Calculated properties

21H-SiC (space group P3m1), biaxially strained by +2% in the (0001) plane by PBEsol+D3(BJ) => mean electron mass 0.45 electron masses [measured: unstrained SiC (α, wurtzite, P63mc): electron mass 0.6 m_e]
IrPtAg2Al4 (space group P4mm) by vdW-DF-cx => density of states within about 0.2 eV of the Fermi level 0.301 states/eV per atom
BaAu3Cu2 (space group P6/mmm) by HSEsol (remark: doubtful: it relaxed to a cell whose proportions differ from the given one's by over 8%) => computed band gap 0.00 eV
CF4 (space group C2/c), 2 GPa by vdW-DF-C09 => volume 10.4 Å³ per atom [measured: CF4 (C2/c) at ambient pressure: volume 13.32 Å³/atom (diffraction)]
Fe6BP2 (space group P-62m), moments aligned ferromagnetically by r²SCAN => lattice constant a 5.960 Å, lattice constant c 3.050 Å, density 7.219 g/cm³, mean distance to the nearest neighbour 2.226 Å
MgHf2B6 (space group P6/mmm), lattice parameters set to MgNb2B6 values by HSE06 => computed band gap 0.00 eV
CoCrH6 (space group R-3) by r²SCAN => onset of strong absorption (10 per μm) 1.324 eV, reflectance at 589 nm 37.46 %, refractive index at 589 nm 3.414, extinction coefficient at 589 nm 1.534, refractive index at 193 nm 1.833, extinction coefficient at 193 nm 1.877
SnMn4Se2Te3 (space group I-4m2) by PBEsol => density of states within about 0.2 eV of the Fermi level 0.513 states/eV per atom, spin polarisation near the Fermi level -38.48 %, largest spin moment on one atom 4.241 μB